{"compound": "Ti2LaNaO6", "space_group": "P4/mmm", "system": "(100) biaxial strain, ε = -2%", "method": "r²SCAN", "remark": "doubtful", "directionally averaged hole effective mass (harmonic mean) [m0]": 1.209}
{"compound": "Au8TaZr", "space_group": "Cmmm", "method": "PBEsol", "formation energy per atom [eV atom⁻¹]": -0.2}
{"compound": "RhTaTi2", "space_group": "Ama2", "method": "LAK", "remark": "doubtful: it includes the strain energy of another functional's geometry", "formation energy per atom [eV atom⁻¹]": -0.4}
{"compound": "AlTi3", "space_group": "Pm-3n", "method": "r²SCAN", "formation energy per atom [eV atom⁻¹]": -0.2, "expt.": "AlTi3 (P63/mmc): formation enthalpy -100 kJ/mol"}
{"compound": "Al4N2AsSb", "space_group": "Pmm2", "method": "PBEsol", "remark": "without LO-TO splitting", "highest phonon wavenumber at q = 0 (without LO–TO splitting) [cm-1]": 657}
{"compound": "C4H5N3O5", "space_group": "P-1", "method": "rVV10", "V/N [Å³/atom]": 9, "expt.": "volume 9.84 Å³/atom (170 K, diffraction)"}
{"compound": "Sn3SeTe2", "space_group": "I4/mmm", "system": "under 1 GPa", "method": "mBEEF", "V/N [Å³/atom]": 30}
{"compound": "C6H6N2O5", "space_group": "P21/c", "method": "rVV10", "V/N [Å³/atom]": 10, "expt.": "volume 10.14 Å³/atom (150 K, diffraction)"}
{"compound": "Ni3Pt3Ge4", "space_group": "Cm", "system": "under 5 GPa", "method": "PBEsol", "V/N [Å³/atom]": 14}
{"compound": "GaIn2Sb3", "space_group": "C2/c", "method": "BEEF-vdW", "electronic DOS in a window of about ±0.4 eV centered on the Fermi energy [states/eV per atom]": 0.588}
{"compound": "AlIn7Sb8", "space_group": "Amm2", "method": "PET-OMat-S (machine-learned potential)", "V/N [Å³/atom]": 36}
{"compound": "TiV3Si2C6", "space_group": "P3m1", "method": "BEEF-vdW", "formation energy per atom [eV atom⁻¹]": 0.0}
{"compound": "Pt2V2Se7Te", "space_group": "P3m1", "system": "(10-10)-layered antiferromagnetic order", "method": "rVV10", "V/N [Å³/atom]": 23}
{"compound": "Ga2ZnPt4La", "space_group": "R-3m", "method": "vdW-DF2", "formation energy per atom [eV atom⁻¹]": -0.8}
{"compound": "PdNi2Co3FeMn", "space_group": "C2/c", "method": "HSE06", "electronic DOS in a window of about ±0.4 eV centered on the Fermi energy [states/eV per atom]": 0.245, "DOS spin polarization near EF [%]": -18.58, "highest spin moment of any atom [μ_B]": 3.975}
{"compound": "Au4Ag2Cd3", "space_group": "C2/m", "system": "-2.4% biaxial strain in the (010) plane", "method": "HLE17", "electronic DOS in a window of about ±0.2 eV centered on the Fermi energy [states/eV per atom]": 0.290}
{"compound": "BiZn2Rh3", "space_group": "P-3m1", "method": "r2SCAN-L", "electronic DOS in a window of about ±0.2 eV centered on the Fermi energy [states/eV per atom]": 0.508}
{"compound": "Mg4STe3", "space_group": "P3m1", "method": "vdW-DF-cx", "directionally averaged hole effective mass (harmonic mean) [m0]": 0.552}
{"compound": "PtBaK2O4", "space_group": "I-4m2", "system": "(001) biaxial strain, ε = +1%", "method": "SevenNet-0 (machine-learned potential)", "elastic strain energy [meV atom⁻¹]": 1.758, "average in-plane stress (σxx + σyy)/2 (tensile > 0) [GPa]": 1.485}
{"compound": "MoNi2Te6", "space_group": "C2/m", "method": "LDA", "remark": "not the ground state; doubtful: it includes the strain energy of another functional's geometry", "formation energy per atom [eV atom⁻¹]": 0.0}
{"compound": "MnP-type IrSi", "space_group": "Pnma", "system": "+1.5% biaxial strain parallel to (001), zero out-of-plane strain", "method": "r²SCAN", "mean distance to the closest neighbouring atom [angstrom]": 2.418, "minimum first-shell distance around Ir [angstrom]": 2.418, "longest Ir bond length in the first coordination shell [angstrom]": 2.597}
{"compound": "MoNb2ZrC4", "space_group": "R-3m", "method": "PET-OMAD-S (machine-learned potential)", "Voigt–Reuss–Hill shear modulus [GPa]": 146.0, "polycrystalline Young's modulus (Hill) [GPa]": 371.2, "C11 [GPa]": 451.7, "C12 [GPa]": 161.6, "C13 [GPa]": 197.2, "C33 [GPa]": 417.0}
{"compound": "Ga2Al2Cr3", "space_group": "Cmmm", "method": "PET-OMat-S (machine-learned potential)", "remark": "without LO-TO splitting", "highest phonon wavenumber at q = 0 (without LO–TO splitting) [cm-1]": 382}
{"compound": "Pd2La3Ge4", "space_group": "C2/m", "system": "-0.5% [010] uniaxial strain", "method": "PBEsol", "electronic DOS in a window of about ±0.2 eV centered on the Fermi energy [states/eV per atom]": 0.545, "elastic strain energy [meV atom⁻¹]": 0.197, "tension-positive uniaxial stress [GPa]": -0.483}
{"compound": "CrLi4NaO4", "space_group": "Pmmn", "method": "PBE+U", "highest spin moment of any atom [μ_B]": 2.840}
{"compound": "ScHSSe", "space_group": "Cmc21", "system": "(010) biaxial strain, ε = +1%", "method": "r2SCAN+D3(BJ)", "V/N [Å³/atom]": 22}
{"compound": "In3PAsSb", "space_group": "Pm", "method": "r²SCAN", "remark": "doubtful", "extinction coefficient κ (λ = 589 nm)": 1.065}
{"compound": "I", "space_group": "I4/mmm", "method": "r2SCAN+D3(BJ)", "electronic DOS in a window of about ±0.2 eV centered on the Fermi energy [states/eV per atom]": 0.479, "average band velocity magnitude at EF [10⁵ m/s]": 12.86}
{"compound": "Al2FeSc6", "space_group": "P-62m", "method": "MACE-MPA-0 (machine-learned potential)", "Voigt–Reuss–Hill shear modulus [GPa]": 30.80, "polycrystalline Young's modulus (Hill) [GPa]": 79.41, "C11 [GPa]": 102.0, "C12 [GPa]": 43.06, "C13 [GPa]": 47.38, "C33 [GPa]": 85.59}
{"compound": "Ga4Ba3Ge2", "space_group": "C2/m", "system": "(001) biaxial strain, ε = -0.75%", "method": "r²SCAN", "a-axis lattice constant [angstrom]": 12.62, "unit cell dimension b [angstrom]": 4.339, "c-axis length [angstrom]": 9.139, "crystal density [g cm⁻³]": 5.552, "mean distance to the closest neighbouring atom [angstrom]": 2.831, "minimum first-shell distance around Ba [angstrom]": 3.508}
{"compound": "montroydite (HgO)", "system": "-0.75% [100] uniaxial strain", "method": "r2SCAN+D3(BJ)", "remark": "doubtful", "directionally averaged hole effective mass (harmonic mean) [m0]": 1.245}
{"compound": "NiFe3", "space_group": "P2/m", "system": "+1% [100] uniaxial strain", "method": "MEAM (force field)", "V/N [Å³/atom]": 12}